orthorhombic HfZr2S6 (No. 71) by GGA-PBEsol -> V/N 19.6 Å^3/atom
Au4Ag (C2/m) by PET-OMAD-S (machine-learned potential) -> V/N 16.9 Å^3/atom
tetragonal NaCuSe (No. 129), ε_[110] = +2.4%, uniaxial by RPBE -> V/N 20.8 Å^3/atom [observed: unstrained NaCuSe (P4/nmm): volume 19.11 Å³/atom (diffraction)]
orthorhombic ZrMo2NbN4 (No. 65) by GGA-PBE -> V/N 10.9 Å^3/atom
L12 FePd3, under biaxial strain of +2.4% in the (110) plane by GGA-PBE -> V/N 15.2 Å^3/atom
KF (Fm-3m), +2.4% biaxial strain in the (001) plane by DFT-LDA -> V/N 17.8 Å^3/atom [observed: unstrained KF (Fm-3m): volume 19.11 Å³/atom (diffraction)]
trigonal SrGaGeH (No. 156), under biaxial strain of +2% in the (10-10) plane by PET-OMat-S+D3(BJ) (machine-learned potential) -> V/N 19.3 Å^3/atom
Cr2PtSe2Te4 (P3m1), -1.5% biaxial strain in the (0001) plane by rev-vdW-DF2 -> V/N 23.5 Å^3/atom
tetragonal Cs2AuAsI6 (No. 123), P4/mmm ordering, 67% unlike pairs by PET-MAD-S 1.6 (machine-learned potential) -> V/N 39.8 Å^3/atom
hexagonal ordered Mn2In0.5Al0.5C (No. 187) by GGA-PBEsol -> V/N 11.4 Å^3/atom
monoclinic PtCu3Sn4 (No. 10), under biaxial strain of +1% in the (010) plane by DFT-LDA -> V/N 18.5 Å^3/atom
ThCr2Si2-type LaCo2P2 (I4/mmm) by GGA-PBEsol -> V/N 15.5 Å^3/atom